Simulation summary

PET-OMat-S (machine-learned potential) gives TiCo4Ge3 [I4/mmm] ((001)-plane biaxial strain: -1.2%) a strain-induced change in total energy of 0.690 meV per atom and a mean in-plane stress σ∥ (positive = tensile) of -0.574 GPa.
vdW-DF2 gives Zr2NbReS8 [Imm2] (ε_[001] = +1.5%, uniaxial) a DOS within ~0.4 eV of EF of 0.320 states/eV per atom.
HSE gives BaIrO2 [Cmcm] ((010)-plane biaxial strain: -1%) an atomic volume of 16.9 Å³ per atom.
GGA-PBEsol gives Na3Ba3P2Bi [P-62m] (at 3 GPa) an average electron effective mass of 0.24 m_0.
rev-vdW-DF2 gives Nb2ReTe6 [C2/m] a DOS within ~0.2 eV of EF of 0.372 states/eV per atom.
revTPSS predicts that C6H6N2OS2 [P21] (remark: doubtful: it includes the strain energy of another functional's geometry) has an enthalpy of formation of -0.04 eV per atom.
HSE06+D3 predicts that B2Br3I3 [Pm] (under 8 GPa pressure) has an atomic volume of 24.7 Å³ per atom.
GGA-PBEsol predicts that Ti3GaN2 [P63/mmc] (under 7.5 GPa pressure) has an atomic volume of 11.1 Å³ per atom.
HSE06+D3 predicts that thiourea (CH4N2S) [Pnma] (remark: without LO-TO splitting) has a highest phonon wavenumber at q = 0 (without LO–TO splitting) of 3599 cm-1. When it is measured, the highest zone-centre phonon is 3377 cm⁻¹ (powder, FTIR transmission).
r²SCAN gives FeCu3Ni3 [R3m] a DOS within ~0.2 eV of EF of 0.822 states/eV per atom, a spin polarisation of the electronic states near the Fermi level of -64.36 % and a largest local magnetic moment (spin contribution) of 2.781 μ_B.
mBJ predicts that MgS [Cmcm] has a calculated direct gap Eg,dir of 4.677 eV.
GGA-PBEsol gives AuPb [P63/mmc] an elastic modulus C13 of 58.94 GPa, an elastic modulus C33 of 131.2 GPa, an elastic modulus C44 of 25.68 GPa, a Poisson's ratio from the Hill-averaged bulk and shear moduli of 0.390, a polycrystalline P-wave velocity of 2.681 km/s and a polycrystalline transverse sound velocity of 1.137 km/s.
rev-vdW-DF2 gives PSF3 [Pmn21] (under 8 GPa pressure) an average electron effective mass of 0.66 m_0.
r²SCAN+rVV10 predicts that W2V2STe7 [P3m1] has a volumetric mass density of 7.782 g/cm3, a mean NN distance of 2.664 Å, an a-axis length of 3.517 Å, a lattice constant c of 27.79 Å and an average distance from the V site to its 6 nearest neighbors of 2.687 Å.
r²SCAN+D3(BJ) gives O1-NiO2 [P-3m1] (ε_[0001] = -1.5%, uniaxial) an average electron effective mass of 0.82 m_0.
MACE-MPA-0 (machine-learned potential) gives GdCu2O4 [I41/a] a lowest zone-centre optic mode frequency (negative when imaginary) of 127.1 cm-1.
GGA-PBEsol gives InB3AsSb3 [Amm2] an enthalpy of formation of 0.40 eV per atom.
LDA gives Y6AsBi3Sb2 [C2] (ε_[100] = +3%, uniaxial) a DOS within ~0.4 eV of EF of 0.185 states/eV per atom.
r²SCAN predicts that Ta2NbIr3Ga3 [Ama2] has a volumetric mass density of 14.80 g/cm3, a mean NN distance of 2.655 Å, an a-axis length of 5.844 Å, a cell length b of 12.85 Å and a lattice constant c of 7.419 Å.
GGA-PBEsol predicts that FeCu3 [I4/mmm] (on the lattice of FeIr3) has a bulk modulus B0 of 69 GPa.
GGA-PBEsol gives Ta2MoSi2 [P4/mbm] an elastic modulus C33 of 308.7 GPa, an elastic modulus C44 of 160.3 GPa, a Poisson's ratio from the Hill-averaged bulk and shear moduli of 0.264, a polycrystalline P-wave velocity of 5.947 km/s, a polycrystalline transverse sound velocity of 3.366 km/s and a Debye temperature from elastic constants of 451.7 K.
r²SCAN gives Er3GaO [Pm-3m] an enthalpy of formation of -1.80 eV per atom.
TM gives Nb2C [P-3m1] ((10-10)-plane biaxial strain: +0.75%) a calculated energy gap of 0.00 eV. As measured, unstrained NbC0.5 (alloy, orthorhombic) has a band gap of 0 eV (a metal, no gap).
LDA gives Zn2SnGeN4 [Pmn21] a calculated energy gap of 0.74 eV.